DFT results

With DFT-r2SCAN, we obtain for AlB2-type VB2 (remark: without LO-TO splitting) a highest phonon wavenumber at q = 0 (without LO–TO splitting) of 927 1/cm.
Calculations on GaAlAsSb (space group P3m1) with PET-MAD-S 1.6 (machine-learned potential) yield a GH of 33.98 GPa, an E_VRH of 85.63 GPa, an elastic modulus C11 of 108.6 GPa, an elastic modulus C12 of 41.23 GPa, an elastic modulus C13 of 26.25 GPa and an elastic modulus C33 of 130.6 GPa.
With DFT-PBEsol, we obtain for rock-salt ZrN (+0.75% strain applied along the [001] axis) (remark: without LO-TO splitting) a highest phonon wavenumber at q = 0 (without LO–TO splitting) of 503 1/cm.
Calculations on rutile-type NiF2 (ε_biax = -0.8% in the (001) plane) with DFT-r2SCAN yield a maximum local spin moment of 1.738 Bohr magnetons, a strain energy of 1.090 meV per atom and a ⟨σ∥⟩ (tension positive) of -1.536 GPa. Measurements on unstrained NiF2 (tetragonal, P42/mnm) find an ordered moment of 2 μB (for Ni, 23 K).
With HSE06@PBE, we obtain for Sn2GeSiO8 (space group P2/m, No. 10) a computed Eg of 3.30 eV.
With CHGNet 0.3.0 (machine-learned potential), we obtain for SrCaC2O6 (space group Pmc21) (+0.75% biaxial strain in the (001) plane) a strain energy of 0.381 meV per atom and a ⟨σ∥⟩ (tension positive) of 0.612 GPa.
With DFT-PBEsol, we obtain for ZrWVC3 (space group P3m1, No. 156) a ρ_calc of 9.550 g/cm³, a mean nearest-neighbor separation of 2.161 angstrom, a lattice parameter a of 3.104 angstrom, a length of lattice vector c of 7.545 angstrom and an average of the 6 shortest interatomic distances from the V site of 2.122 angstrom.
Calculations on hexagonal diamond (C) (external pressure of 4 GPa) with PBE0@PBE yield a computed Eg of 4.96 eV. Experimentally, C (diamond, Fd-3m) at ambient pressure has a band gap of 5.4 eV (0 K).
With GFN1-xTB (tight binding), we obtain for WMoS2Se2 (space group P-6m2, No. 187) (remark: doubtful: it relaxed to a cell whose proportions differ from the given one's by over 8%) an orientationally averaged effective hole mass (harmonic average) of 1.087 m₀, a GH of 33.05 GPa, an E_VRH of 82.72 GPa, an elastic modulus C11 of 166.1 GPa and an elastic modulus C12 of 30.75 GPa.
Calculations on a sheet of NiSb2Te4 (+1% biaxial strain in its plane) with DFT-PBE yield a mean nearest-neighbor separation of 2.874 angstrom, a vertical distance between the top and bottom atoms of 10.40 angstrom, a min. Sb–1NN distance of 2.983 angstrom and a maximum distance from Sb to its first-shell neighbors of 3.212 angstrom.
Calculations on Ge2STe (space group Cm) (-3% biaxial strain in the (100) plane) with DFT-PBEsol yield a strain energy of 13.84 meV per atom and a ⟨σ∥⟩ (tension positive) of -3.296 GPa.
Calculations on stishovite (SiO2) with HSE06@PBE yield a computed Eg of 7.15 eV. Experiment gives it an optical gap of 8.75 eV (single crystal, 290 K, optical absorption threshold).
With DFT-PBEsol, we obtain for Sc2InGaAl2N6 (space group C2, No. 5) (external pressure of 4 GPa) a computed minimum direct band gap of 1.994 eV.
With DFT-r2SCAN, we obtain for Co (space group Fm-3m, No. 225) a magnetic moment of 1.82 Bohr magnetons per atom. Experiment gives it a saturation moment per atom of 1.7 μB (fcc, approximate value).
With rev-vdW-DF2, we obtain for SbBN2 (space group Pmmn, No. 59) a ρ_calc of 5.692 g/cm³, a mean nearest-neighbor separation of 1.637 angstrom, a lattice parameter a of 2.712 angstrom, a cell parameter along the b axis of 4.783 angstrom, a length of lattice vector c of 7.222 angstrom and an average of the 3 shortest interatomic distances from the Sb site of 2.308 angstrom.
Calculations on Al4As3Sb (space group Pmm2, No. 25) (at the lattice parameters of Ga4As3Sb) with PET-OMat-S (machine-learned potential) yield a B0 of 59 GPa.
With DFT-PBE, we obtain for GeSi2O6 (space group C2, No. 5) (ε_biax = +0.8% in the (001) plane) (remark: doubtful) an orientationally averaged effective hole mass (harmonic average) of 3.528 m₀.
With DFT-PBEsol, we obtain for Cd2SSe (space group P3m1) (on the lattice of Hg2SSe) a B0 of 49 GPa.
With DFT-PBE, we obtain for V3FeCo2C (space group Fd-3m, No. 227) a lattice parameter a of 10.73 angstrom.
Calculations on TaNbMo2As4 (space group Pm, No. 6) with DFT-PBE yield a lattice parameter a of 6.118 angstrom, a cell parameter along the b axis of 3.455 angstrom, a length of lattice vector c of 6.529 angstrom, a ρ_calc of 9.209 g/cm³, a mean nearest-neighbor separation of 2.555 angstrom and a conventional unit cell angle β of 90.67 °.
With DFT-PBEsol, we obtain for Tl2LiInCl6 (space group P4/mmm) a heat of formation of -1.21 eV per atom.
With revPBE, we obtain for Ga2S2Te (space group I41md, No. 109) (external pressure of 1 GPa) a computed minimum direct band gap of 2.137 eV.
Calculations on LiEu2Si3 (space group C2/m, No. 12) with PBE+U yield a magnetic moment of 2.37 Bohr magnetons per atom.
With PET-OMat-S (machine-learned potential), we obtain for MoFeSn (space group P63/mmc) a volume per atom of 15.8 Å3/atom.